Computed values

Within GGA-PBEsol, Cd4 S1 Se2 Te1 (#156) is found to have a G_VRH of 14.02 GPa, a Hill Young's modulus EH of 38.45 GPa, an elastic stiffness c11 of 69.04 GPa, an elastic stiffness c12 of 42.47 GPa, an elastic stiffness c13 of 36.14 GPa and an elastic stiffness c33 of 79.65 GPa. Within GGA-PBEsol, La2Ni2I (lanthanum nickel iodide) (#187) (biaxial ε∥ = -0.75%, (11-20) plane) is found to have an a of 4.048 angstrom, a c of 8.641 angstrom, a density of 7.009 g/cm^3, a mean nearest-neighbor separation of 2.803 angstrom, a shortest center-to-vertex distance in the I coordination polyhedron of 3.421 angstrom and a longest I–neighbour distance in the first coordination sphere of 3.423 angstrom. When unstrained La2Ni2I (P-6m2) is measured, a = 4.139, c = 8.814 Å (296 K, X-ray diffraction).